Simulation summary

Formula & Space group & Case & Theory & Remark & Result & experimental value \\
\hline
Ga2Hf2O7 & C2/m & - & r2SCAN & - & atomic volume 12.4 Å³ per atom & - \\
Ag3PS4 & Pmn21 & - & PET-OMAD-S (machine-learned potential) & - & atomic volume 20.5 Å³ per atom & volume = 21.32 Å³/atom (diffraction) \\
SrSnSe2 & Pmc21 & - & vdW-DF & - & atomic volume 32.0 Å³ per atom & - \\
NbWFe2Co8 & P-4m2 & +1.5% biaxial strain in the (100) plane & PBEsol & - & magnetic moment 1.00 Bohr magnetons per atom & - \\
Sr2CoPO6 & Fm-3m & - & r2SCAN & - & electron spin polarization in an energy window around EF -100 %; C44 103.7 GPa; maximum local spin moment 2.941 Bohr magnetons & - \\
La3LuBiSb3 & Amm2 & - & r2SCAN & - & unit-cell parameter a 4.580 Å; cell length b 12.95 Å; c lattice constant 9.146 Å; crystallographic density Dx 7.141 g/cm3; ⟨dNN⟩ 3.188 Å; min. Bi–1NN distance 3.181 Å & - \\
Ca2MnI6 & P-31m & external pressure of 1 GPa & HSE06 & - & maximum local spin moment 4.546 Bohr magnetons & - \\
GdSH & P4/nmm & at 2 GPa & BEEF-vdW & - & atomic volume 15.8 Å³ per atom & - \\
PbSnMgTe3 & C2/c & C2 configuration, 71% heteroatomic pairs & HSE06 & doubtful: a label or description may not fit the structure that was computed & E_f -0.55 eV/atom & - \\
Sc2YAlN4 & Cm & - & PBEsol & - & E_f -1.72 eV/atom & - \\
rocksalt ScN & Fm-3m & -0.75% equibiaxial strain in (110) & TPSS & - & N(E) within ~0.2 eV of EF 0.024 states/eV per atom & - \\
Ru3AgCu4 & P2/m & - & PBEsol & - & N(E) within ~0.2 eV of EF 0.994 states/eV per atom & - \\